First-principles data

We ran SevenNet-l3i5 (machine-learned potential) on tetragonal NaAlSe2 in I4/mcm and found that its atomic volume is 23.5 Å3/atom. When NaAlSe2 (C2/c) is measured, the volume is 24.88 Å³/atom (diffraction).
When monoclinic TiCo8 in C2/m is calculated with DFT-PBEsol, the electronic DOS in a window of about ±0.4 eV centered on the Fermi energy is 1.155 states/eV per atom, the spin polarization near the Fermi level is -52.75 % and the maximum spin magnetic moment on a single atom is 1.384 μ_B.
We ran PBEsol+D3 on the (001) surface of Cu5Zn6 in Immm (11.3 Å film) and found that its electronic DOS in a window of about ±0.2 eV centered on the Fermi energy is 0.282 states/eV per atom.
We ran DFT-HSE06 on the (001) facet of scheelite europium(III) vanadate (11.3 Å thin film) and found that its conduction band minimum below the vacuum level is 5.41 eV.
We ran DFT-PBEsol on the (10-10) facet of trigonal AlGeO3 in P-31m (8.4 Å thin film) and found that its surface energy is 1.38 J m-2.
We ran DFT-r2SCAN on a neutral missing tungsten atom (Va_W) (15-fold site) in rhombohedral V9W4 in R-3m (52-atom supercell) and found that its mean outward displacement of first-shell atoms from the defect site is 0.011 Å and its greatest distance moved by any host atom is 0.116 Å.
We ran DFT (LDA) on a neutral H interstitial in MgZrGe2O7 in C2 (33-atom cell) and found that its total spin moment per cell is 1 μ_B and its maximum spin magnetic moment on a single atom is 0.527 μ_B.
We ran GW (G0W0 from r2SCAN) on 3R-LaCuO2 and found that its calculated bandgap is 3.41 eV.
When rhombohedral La2Rh3Hg in R-3m is calculated with DFT-PBEsol, the calculated bandgap is 0.00 eV.
When a neutral C vacancy (next to 6 Nb) in HfNbInC in P-3m1 (32-atom cell) is calculated with DFT-PBEsol, the electronic DOS in a window of about ±0.4 eV centered on the Fermi energy is 0.519 states/eV per atom.
We ran BEEF-vdW on the (010) facet of monoclinic Ag2HgSnS3Te in Cm (8.2 Å thin film) and found that its conduction band minimum below the vacuum level is 4.83 eV.
We ran MACE-MPA-0 (machine-learned potential) on Ir2PtNiAl4 in P4mm (remark: without LO-TO splitting) and found that its highest-frequency Γ mode without LO–TO splitting is 379 cm^-1.
We ran HSE12s on the (11-20) facet of rhombohedral Hf2ZrN2 in R3m (9.6 Å thin film) and found that its electronic DOS in a window of about ±0.2 eV centered on the Fermi energy is 0.443 states/eV per atom.
When neutral interstitial platinum (Pt_i) in tetragonal Pt2AgGa in P4/mmm (32-atom supercell) is calculated with DFT-PBEsol, the electronic DOS in a window of about ±0.4 eV centered on the Fermi energy is 0.286 states/eV per atom.
When Hf substituting for Eu in EuNbO4 in C2/c (1 in 4) is calculated with DFT-r2SCAN (remark: doubtful: it includes the strain energy of another functional's geometry), the energy of substitution is -2.24 eV.
When Rh2Pt in I4/mmm is calculated with v2-sregTM, the electronic DOS in a window of about ±0.2 eV centered on the Fermi energy is 1.559 states/eV per atom and the mean Fermi velocity ⟨vF⟩ is 4.276 10⁵ m/s.
We ran DFT-HSE06 on the (100) facet of tetragonal YAu2Ga2 in I4/mmm (4.0 Å thin film) and found that its electronic DOS in a window of about ±0.2 eV centered on the Fermi energy is 0.525 states/eV per atom.
When Bi5SbS4Te5 in P3m1 is calculated with rVV10, the lattice parameter along the a axis is 4.297 Å and the c lattice constant is 29.50 Å.
When substitutional carbon on the nitrogen site (CN) (next to 3 Hf and 3 Zr) in rhombohedral HfZr2NbN4 in R-3m (25% C substitution) is calculated with r2SCAN+SOC, the electronic DOS in a window of about ±0.4 eV centered on the Fermi energy is 0.291 states/eV per atom.
When a neutral Pt-on-Pu antisite in PuPt2 in Fd-3m (24-atom cell) is calculated with DFT-PBEsol, the electronic DOS in a window of about ±0.4 eV centered on the Fermi energy is 2.143 states/eV per atom, the spin polarization near the Fermi level is 76.74 %, the total spin moment per cell is 35.23 μ_B and the maximum spin magnetic moment on a single atom is 4.931 μ_B.
When BaSr2Fe2O6 in I4/mmm is calculated with PET-OMat-S (machine-learned potential) (remark: not the ground state; without LO-TO splitting), the highest-frequency Γ mode without LO–TO splitting is 638 cm^-1.
We ran MS0 on a neutral missing boron atom (VB) in trigonal HgB2C8N8 in P-3m1 (38-atom supercell) and found that its total spin moment per cell is 1.003 μ_B and its maximum spin magnetic moment on a single atom is 0.688 μ_B.
We ran MACE-MPA-0 (machine-learned potential) on Hf5VRu4 in P4/mmm (remark: not the ground state) and found that its atomic volume is 17.2 Å3/atom.
We ran DFT-HSE06 on a (110)-oriented film of Ti4AlSb (ca. 10 Å thick, in the ordered crystal's own setting, outermost Ti sites occupied by Ta) and found that its work function Φ is 3.54 eV.
When Ba4CaAl5Sn in P-6m2 is calculated with DFT-r2SCAN, the lattice parameter along the a axis is 5.956 Å and the c lattice constant is 11.02 Å.
We ran DFT-HSE06 on the (010) facet of monoclinic Cd4HgSeTe4 in Cm (9.1 Å thin film) and found that its conduction band minimum below the vacuum level is 3.84 eV.
When the (100) facet of tetragonal SmRu2Ge2 in I4/mmm (4.2 Å thin film) is calculated with v2-sregTM (remark: doubtful), the work function Φ is 4.31 eV.
When the (001) facet of tetragonal Cs4CaF5 in I4/m (9.0 Å thin film) is calculated with r2SCAN+SOC, the calculated bandgap is 0.00 eV.
We ran DFT-HSE06 on PbInGaO4 in Imma (remark: doubtful: the cell and its end members may not have kept one structure) and found that its alloy formation enthalpy from the Fd-3m parent compounds PbIn2O4 and PbGa2O4 is -20.84 meV/atom.
We ran DFT-HSE06 on La3LuCr4C2Si4 in Amm2 and found that its E_f is -0.21 eV per atom.
We ran vdW-DF3-opt2 on ZrIr2 in I41/amd and found that its electronic DOS in a window of about ±0.4 eV centered on the Fermi energy is 0.614 states/eV per atom.
When tetragonal BaRuIrAs2 in I-4m2 is calculated with DFT-r2SCAN, the electronic DOS in a window of about ±0.2 eV centered on the Fermi energy is 0.412 states/eV per atom.